Computed values

crystal  symmetry  case  experiment  method  volume [Å^3/atom]
M'-type LuTaO4  -  -  volume = 11.92 Å³/atom (diffraction)  DFT (PBEsol)  12
CdZnO2  P3m1  -  -  DFT (r2SCAN)  14
SnSi2  Cm  +1.2% uniaxial deformation along [100]  -  GFN1-xTB (tight binding)  25
Al2SeS  R3m  -  -  r2SCAN+D3(BJ)  23
WCoAl  P3112  -  -  DFT-LDA  13
Cs2TlAsBr6  Fm-3m  -  -  DFT (PBE)  40
Ga2AlAs3  Imm2  +2% biaxial strain in the (001) plane  -  SevenNet-l3i5 (machine-learned potential)  24
Ta2O5  I4/mmm  -  Ta2O5 (Pmmm): volume = 12.73 Å³/atom (diffraction)  MACE-MPA-0 (machine-learned potential)  19